Calculated properties

## Li-Sn compound Li13Sn5 (#164), pressure: 3 GPa
r²SCAN results
DOS near EF (about ±0.4 eV): 0.167 states/eV per atom

## CaIn2 (P63/mmc), +2.4% biaxial strain in the (0001) plane, other dimensions held
r²SCAN results
remark: doubtful
strain energy Es: 11.59 meV atom⁻¹

## ordered ScGa0.5Al0.5O3 (#187), pressure: 16 GPa
RPBE results
CBM effective mass: 0.63 m_e

## ordered Sn0.5Ge0.5Se1.25S0.75, 2D form, strained +1.2% along both in-plane axes
PET-MAD-S 1.6 (machine-learned potential) results
strain energy Es: 3.276 meV atom⁻¹
average in-plane stress σ2D (+ tensile, − compressive): 1.108 N/m

## GeSi2N4 (#74), +2.4% strain along the [100] axis, no transverse cell relaxation
GGA-PBEsol results
uniaxial tensile stress (negative in compression): 13.67 GPa

## ordered HfS0.5SeTe0.5 (#8)
vdW-DF-C09 results
heat of formation: -1.37 eV per atom

## yttrium scandium indium nitride YSc5In2N8 (#160), +4.5% strain along the [11-20] axis, no transverse cell relaxation
GGA-PBE results
calculated bandgap energy: 0.66 eV

## Ga2Al2GeO8 (#12)
r²SCAN+rVV10 results
direction-averaged hole mass mh (harmonic mean): 2.911 m_e

## cesium lead chloride Cs4PbCl6 (#167), -2.4% equibiaxial strain in (11-20), other strain components zero
GGA-PBE results
strain energy Es: 5.629 meV atom⁻¹
mean biaxial stress (tension positive): -0.824 GPa

## molybdenum titanium nitride MoTiN2 (#5)
GGA-PBEsol results
heat of formation: -1.14 eV per atom

## ilmenite AgBiO3, [0001] axis strained uniaxially by +2.4%
PET-OMat-S (machine-learned potential) results
atomic volume: 15.6 Å3/atom
experiment: unstrained AgBiO3 (R-3): volume 14.81 Å³/atom (diffraction)

## Ag-Sn-Bi compound Ag6SnBi (#25)
PET-MAD-S 1.6 (machine-learned potential) results
lowest optical-branch frequency at the BZ center (negative for an imaginary mode): 45.22 cm^-1

## ordered Cd0.25Hg0.25Zn0.5S (#156), -3% equibiaxial strain in (0001)
MACE-MPA-0 (machine-learned potential) results
strain energy Es: 13.83 meV atom⁻¹
mean biaxial stress (tension positive): -3.287 GPa

## vacancy-ordered double perovskite Cs2ZrI6
MACE-MPA-0 (machine-learned potential) results
atomic volume: 48.4 Å3/atom

## L10 FeNi (#123), +1% equibiaxial strain in (001)
GGA-PBEsol results
net magnetization: 1.62 μB per atom
experiment: unstrained FeNi (alloy, Fm-3m): saturation moment per atom 1.64 μB (magnetic induction)

## Pb3GaPO7 (#186)
MACE-MPA-0 (machine-learned potential) results
remark: without LO-TO splitting
highest optical phonon frequency at Γ: 1023 cm^-1

## La-Ga compound LaGa3 (#221)
LDA+U results
atomic volume: 20.6 Å3/atom

## AlB2N3 (#42), pressure: 1 GPa
r²SCAN+rVV10 results
calculated bandgap energy: 3.24 eV

## FeIn2 (Fmmm)
MACE-MPA-0 (machine-learned potential) results
heat of formation: 0.10 eV per atom

## SiO2 (P6222), +0.5% biaxial strain in the (0001) plane
Tersoff (force field) results
lowest optical-branch frequency at the BZ center (negative for an imaginary mode): -114.4 cm^-1

## ordered Sn0.125Si0.875 (#215)
GW (G0W0 from PBE) results
calculated smallest direct gap: 0.692 eV

## gold copper zinc silicide AuCuZn2Si2 (#22)
AM05 results
remark: doubtful: it includes the strain energy of another functional's geometry
heat of formation: 0.07 eV per atom

## gallium niobium oxide GaNbO4 (#65), +1.5% equibiaxial strain in (001)
GW (G0W0 from PBE) results
calculated smallest direct gap: 2.724 eV

## Cd4TeSe3 (P-43m)
PET-OMAD-S (machine-learned potential) results
heat of formation: -0.51 eV per atom

## ZnO (F-43m), -1.5% biaxial strain in the (111) plane
LDA+U results
strain energy Es: 4.802 meV atom⁻¹
mean biaxial stress (tension positive): -4.488 GPa

## tantalum niobium oxide TaNbO5 (#26), +3% equibiaxial strain in (010), other strain components zero
r²SCAN results
calculated smallest direct gap: 3.022 eV

## Gd-La-Co-Ni compound GdLaCo4Ni6 (#47)
PBE+U results
atomic volume: 14.1 Å3/atom

## GeSnSSe (R3m)
GW (G0W0 from PBEsol) results
remark: doubtful: the gap is so narrow that the bands may be crossed or inverted
calculated bandgap energy: 0.11 eV

## Ru4SiPb (#187)
SevenNet-l3i5 (machine-learned potential) results
c11: 186.8 GPa
c12: 304.6 GPa
c13: 178.9 GPa
c33: 406.7 GPa
c44: -30.12 GPa

## indium gallium arsenide In2GaAs3 (#156), +1.5% equibiaxial strain in (0001)
PET-OMat-S+D3(BJ) (machine-learned potential) results
atomic volume: 27.3 Å3/atom

## SnSSe (C2/m), +2% uniaxial strain along [010], other dimensions held
DFT-LDA results
strain energy Es: 3.180 meV atom⁻¹
uniaxial tensile stress (negative in compression): 2.226 GPa

## InOCl, 2D form
GGA-PBEsol results
ionization potential (IP): 7.65 eV